- Mg2CdZnS4 in I-42m: PBEsol hole mass (harmonic mean over directions) 0.484 m_e, shear modulus (Hill average) 20.91 GPa, Young's modulus (Hill average) 56.49 GPa, elastic constant C11 80.19 GPa, elastic constant C12 56.11 GPa
- Au4CuIn in C2/m: LDA density of states within about 0.2 eV of the Fermi level 0.273 states/eV per atom
- Ga3AlN3As in R3m: PBEsol (remark: without LO-TO splitting) highest zone-center phonon frequency 563 cm⁻¹
- Ir3CuAl4 in P4/mmm: LAK density of states within about 0.2 eV of the Fermi level 0.193 states/eV per atom
- LuZnSn2 in P4/nmm: r2SCAN-L density of states within about 0.2 eV of the Fermi level 0.400 states/eV per atom
- Ba2CuO3 in Immm: HSE06 volume 17.0 Å³ per atom
- half-Heusler LuNiSb in F-43m: LDA calculated smallest direct gap 1.302 eV
- Al5PAsSb3 in Imm2: r2SCAN hole mass (harmonic mean over directions) 0.249 m_e
- NbRuCu2 in P4/mmm: PET-MAD-S 1.6 (machine-learned potential) bulk modulus 180 GPa
- Pb3O4 (red lead) in Pbam, under biaxial strain of -0.75% in the (100) plane: LDA volume 15.6 Å³ per atom [lab value: unstrained Pb3O4 (P42/mbc): volume 18.20 Å³/atom (293 K, diffraction)]
- Mo2Ru4AgAl in R-3m, -3.6% uniaxial strain along [0001]: HSE06 calculated band gap 0.00 eV
- Nb2MoRh in Fm-3m: r2SCAN density of states within about 0.2 eV of the Fermi level 1.023 states/eV per atom, mean Fermi velocity 3.615 10⁵ m/s, Drude plasma energy (mean over directions) 5.428 eV, resistivity times mean free path, ρλ (mean over directions) 7.675 10⁻¹⁶ Ω m²